chalcopyrite CuGaS2 by GGA-PBEsol -> density 4.407 g/cm³, mean distance to the nearest neighbour 2.285 Å, lattice constant a 5.310 Å, lattice constant c 10.55 Å, mean distance from the S site to its 4 nearest neighbours 2.294 Å; vs lab value: density 4.35 g/cm³ (gallite, calculated from X-ray cell), a = 5.35 Å (chalcopyrite, 300 K)
cesium lithium sulfide (CsLi3S2) in P-4m2, tetragonal by DD-r²SCANH -> computed band gap 3.63 eV
ZnAs2Te in R3m, rhombohedral, under biaxial strain of -0.5% in the (0001) plane by HSE06+D3 -> lattice constant a 3.968 Å, lattice constant c 21.52 Å, density 5.820 g/cm³, mean distance to the nearest neighbour 2.519 Å, shortest distance from As to its first shell of neighbours 2.457 Å, longest distance from As to its first shell of neighbours 2.574 Å
LiCr2IO6 in R3 by PET-OMat-S (machine-learned potential) (remark: without LO-TO splitting) -> top optical phonon 637 cm-1
cobalt nickel selenide (CoNi2Se4) in C2/m, monoclinic, under biaxial strain of +1% in the (010) plane by r2SCAN meta-GGA -> volume 16.5 Å³/atom
indium gallium aluminum nitride (InGa3Al2N6) in R3, rhombohedral, under biaxial strain of -3% in the (11-20) plane by PET-OMat-S (machine-learned potential) -> energy relative to the unstrained cell 23.60 meV/atom, mean in-plane stress, positive in tension -10.84 GPa
cesium rubidium lithium bromide (CsRbLi2Br4) in Imm2, orthorhombic by GGA-PBEsol (remark: doubtful) -> hole mass (harmonic mean over directions) 1.129 m_e
ZrNbHg6 intermetallic in Amm2, orthorhombic by PET-MAD-S 1.6 (machine-learned potential) -> volume 20.7 Å³/atom
GaAl4PAs4 in R3m by r2SCAN meta-GGA -> hole mass (harmonic mean over directions) 0.260 m_e
Nb3CrAl2B2 in P3m1 by MS0 -> computed band gap 0.00 eV
Pb2SnSeTe2 in Immm, orthorhombic by PET-OMat-S (machine-learned potential) -> energy of formation -0.41 eV/atom
Sc2GeO5 in C2/c, +2% uniaxial strain along [010], other dimensions held by HSE06 hybrid DFT -> computed band gap 6.04 eV
MoPb2S4Se2 in P-3m1, trigonal by vdW-DF-cx (remark: doubtful) -> density of states within about 0.2 eV of the Fermi level 0.534 states/eV per atom
AlBN2 in R3m, rhombohedral, lattice parameters set to GaBN2 values by GGA-PBEsol -> lowest optical phonon at the zone centre (negative if imaginary) 301.5 cm⁻¹
vanadium telluride (VTe2) in P63mc, hexagonal, under biaxial strain of +0.75% in the (0001) plane by BEEF-vdW (remark: doubtful) -> energy relative to the unstrained cell 0.696 meV/atom, mean in-plane stress, positive in tension 0.563 GPa
C17H15NO4 in P1, triclinic by rVV10 (remark: doubtful: the cell isn't fully relaxed) -> volume 9.2 Å³/atom; vs lab value: volume 10.02 Å³/atom (293 K, diffraction)